DFT results

Calculations on TlNdTe2 (thallium neodymium telluride) in R-3m, No. 166 with DFT (PBE) yield an atomic volume of 37.1 Å³ per atom. Calculations on PaPtGe (protactinium platinum germanide) in P63/mmc, No. 194 with r2SCAN meta-GGA yield an atomic volume of 20.4 Å³ per atom. With r2SCAN meta-GGA, we obtain for CuBaB2O5 in C2, No. 5 an atomic volume of 13.2 Å³ per atom. As measured, CuBaB2O5 (C2) has a volume of 13.04 Å³/atom (diffraction). Calculations on Be2PCl in Pna21, No. 33 with r²SCAN+rVV10 yield an atomic volume of 16.0 Å³ per atom. With DFT (PBEsol), we obtain for Mn2SnS4 (manganese tin sulfide) in I-42m, No. 121 an atomic volume of 21.8 Å³ per atom. With r2SCAN meta-GGA, we obtain for K3PdO3 (potassium palladium oxide) in P-1, No. 2 an atomic volume of 17.8 Å³ per atom. With r²SCAN+U, we obtain for monoclinic double perovskite MnNiLu2O6 an atomic volume of 10.5 Å³ per atom. Calculations on Ti3Ni4Be5 intermetallic in C2/m, No. 12 with r2SCAN meta-GGA yield an atomic volume of 10.8 Å³ per atom.